CuMoO4 (P-1): theory against experiment

### Bulk modulus
| source | value | notes |
|---|---|---|
| r2SCAN | 73.5 GPa | calculated |
| experiment | 68 GPa | γ, powder, third-order Birch-Murnaghan fit, B0' = 3.1, high-pressure XRD |
| experiment | 62 GPa | α, powder, third-order Birch-Murnaghan fit, B0' = 5.1, high-pressure XRD |
| experiment | 67 GPa | α, second-order Birch-Murnaghan fit, B' fixed at 4, high-pressure powder XRD |

### Volume
| source | value | notes |
|---|---|---|
| r²SCAN+U | 12.04 Å³/atom | calculated |
| r2SCAN | 12.03 Å³/atom | calculated |
| experiment | 11.13 Å³/atom | diffraction |

### Formation energy
| source | value | notes |
|---|---|---|
| r²SCAN+U | -1.527 eV/atom | calculated |
| r2SCAN | -1.622 eV/atom | calculated |
| experiment | -225 kcal/mol, or -1.63 eV/atom | formation enthalpy, 298 K |
| experiment | -226.6 kcal/mol, or -1.638 eV/atom | formation enthalpy |